First-principles data

monoclinic Ca₄Ba₂Si₃GeO₁₄ (space group #6)
functional: HSE06
theoretical bandgap energy: 5.48 eV

hexagonal NiRh₃ (space group #194)
functional: PET-OMat-S (machine-learned potential)
min. optical phonon freq. at Γ (imag. as negative): 95.12 cm^-1

tetragonal ZnIr₃V₂ (space group #123), at the lattice parameters of V₂Au₃Zn
functional: MGGAC
theoretical bandgap energy: 0.00 eV

C34H24S2 (space group C2/c)
functional: LDA
average volume per atom: 9.2 Å3/atom
experimental value: volume = 10.10 Å³/atom (93 K, diffraction)